- NiPt (Pmma): r2SCAN meta-GGA electronic DOS in a window of about ±0.2 eV centered on the Fermi energy 0.912 states/eV per atom, ⟨v$_F$⟩ 3.539 10⁵ m/s, spin polarization near E$_F$ -63.39 %, max. atomic spin moment m$_s$ 0.952 Bohr magnetons; vs experiment: Ni0.5Pt0.5 (alloy, Fm-3m): ordered moment = 0.28 μB (for Ni, magnetic diffuse neutron scattering)
- FeCo$_2$Ga$_4$ (I4/mmm), ε$_{biax}$ = -2.4% in the (001) plane: DFT (PBEsol) (remark: doubtful) electronic DOS in a window of about ±0.2 eV centered on the Fermi energy 0.552 states/eV per atom, direction-averaged in-plane stress σ$_{ip}$ (positive for tension) -4.967 GPa
- CrSn (P212121): r2SCAN meta-GGA electronic DOS in a window of about ±0.2 eV centered on the Fermi energy 0.488 states/eV per atom, max. atomic spin moment m$_s$ 3.685 Bohr magnetons
- Zr$_3$Ir$_2$RhGa$_3$ (P$\bar{6}$2m): optB88-vdW electronic DOS in a window of about ±0.2 eV centered on the Fermi energy 0.517 states/eV per atom
- TiNi2Pt (P4/mmm), +3% biaxial strain in the (001) plane: HSE06 hybrid DFT (remark: doubtful: the average over energy may be far from the value at the Fermi level itself, and can even change the other way) electronic DOS in a window of about ±0.2 eV centered on the Fermi energy 0.259 states/eV per atom
- Hf$_2$Si (dihafnium silicide) (I4/mcm), uniaxially strained by +1.5% along [100]: DFT (PBEsol) electronic DOS in a window of about ±0.2 eV centered on the Fermi energy 0.412 states/eV per atom, strain energy E$_s$ 2.775 meV atom⁻¹, applied uniaxial stress (σ > 0 for tension) 3.283 GPa
- Mg$_2$ZrRh$_4$Ge (P4/mmm): r2SCAN meta-GGA electronic DOS in a window of about ±0.2 eV centered on the Fermi energy 0.255 states/eV per atom
- ZrVS$_2$Se$_2$ (P$\bar{3}$m1): DFT-LDA (remark: doubtful: the average over energy may be far from the value at the Fermi level itself, and can even change the other way) electronic DOS in a window of about ±0.2 eV centered on the Fermi energy 0.384 states/eV per atom
- Ga$_2$Al$_2$N$_3$Sb (Cm): r2SCAN+rVV10 electronic DOS in a window of about ±0.2 eV centered on the Fermi energy 0.160 states/eV per atom
- PuPt$_2$ (Fd$\bar{3}$m): LDA (VWN) electronic DOS in a window of about ±0.2 eV centered on the Fermi energy 2.703 states/eV per atom, spin polarization near E$_F$ 86.97 %, max. atomic spin moment m$_s$ 4.878 Bohr magnetons
- Pt$_3$Ni$_3$GeSi$_2$ (I$\bar{4}$m2), 8 GPa: r2SCAN meta-GGA electronic DOS in a window of about ±0.2 eV centered on the Fermi energy 0.305 states/eV per atom
- Pd$_4$InGa$_5$ (Cm), [010]–[100] shear strain: +6.75%: SCAN electronic DOS in a window of about ±0.2 eV centered on the Fermi energy 0.249 states/eV per atom
- SrZrNi$_2$Sb$_2$ (R3m): DFT-LDA electronic DOS in a window of about ±0.2 eV centered on the Fermi energy 0.152 states/eV per atom
- CoNiCuAl$_2$ (P3m1), 3 GPa: LAK electronic DOS in a window of about ±0.2 eV centered on the Fermi energy 0.526 states/eV per atom
- AuBiS$_2$ (R$\bar{3}$m), with the lattice vectors of AgBiS$_2$: r2SCAN meta-GGA electronic DOS in a window of about ±0.2 eV centered on the Fermi energy 0.112 states/eV per atom
- KLaAs (Imm2), 6 GPa: revTPSS electronic DOS in a window of about ±0.2 eV centered on the Fermi energy 0.558 states/eV per atom